We ran rigid-ion Morse (force field) on rutile SnO2 (P42/mnm) (-1% uniaxial strain along [001]) and found that its volume is 11.9 A^3/atom. As measured, unstrained SnO2 (P42/mnm) has a volume of 11.97 Å³/atom (diffraction). When Mg4SeTe3 (R3m, No. 160) is calculated with MACE-MPA-0 (machine-learned potential), the volume is 32.4 A^3/atom. We ran r2SCAN on Ca4MgSe5 (R-3m, No. 166) and found that its volume is 24.9 A^3/atom. We ran Stillinger-Weber (force field) on HgCd3S4 (P-4m2, No. 115) and found that its volume is 24.9 A^3/atom.